Simulation summary

Formula & Space group & Case & Functional & Remark & Enthalpy of formation [eV per atom] & observed \\
\hline
Cd2PbS3 & I-4m2 & - & LDA & doubtful: it includes the strain energy of another functional's geometry & -0.5 & - \\
Ti2NbB6 & R-3m & - & r²SCAN & doubtful: it includes the strain energy of another functional's geometry & -1.0 & - \\
CdZn2S2Te & P3m1 & - & r²SCAN & doubtful: it includes the strain energy of another functional's geometry & -0.7 & - \\
Ti2Pt2GeSi & P-4m2 & - & GGA-PBEsol & - & -0.9 & - \\
half-Heusler TiPtSn & F-43m & - & PET-OMat-S (machine-learned potential) & - & -0.8 & - \\
CuTlSe2 & I-42d & - & PET-OMAD-S (machine-learned potential) & - & -0.2 & formation enthalpy -97.22 kJ/mol (298 K, EMF with liquid electrolyte) \\
AgCu2Sb & P-6m2 & - & vdW-DF-cx & - & 0.3 & - \\
8H-SiC & P6_3mc & initial structure: P63mc, variant 2 & GGA-PBEsol & - & -0.3 & SiC (cubic, beta, F-43m): formation enthalpy -65.3 kJ/mol, or -0.338 eV/atom (298.15 K) \\
WSi3C4 & P3m1 & - & PET-OMAD-S (machine-learned potential) & - & 0.0 & - \\
K4BeP2 & R-3m & - & LDA & doubtful: it includes the strain energy of another functional's geometry & -0.4 & - \\
TiSiO4 & I-4m2 & - & GGA-PBE & - & -2.9 & - \\
ScAlN2 & P-4m2 & - & MACE-MPA-0 (machine-learned potential) & - & -1.4 & - \\